- titanite (CaTiSiO₅) (space group C2/c, No. 15): r²SCAN, at 300 K with vibrations cell volume per atom 11.6 A^3/atom; vs lab value: volume = 11.43 Å³/atom (diffraction)
- diamond-cubic Ge: DFT-PBEsol cell volume per atom 22.9 A^3/atom; vs lab value: volume = 22.64 Å³/atom (298 K, diffraction)
- BSb (space group F-43m): PBE+D3 cell volume per atom 17.8 A^3/atom
- 2H-MoSe₂ (space group P6₃/mmc, No. 194): rVV10 cell volume per atom 21.4 A^3/atom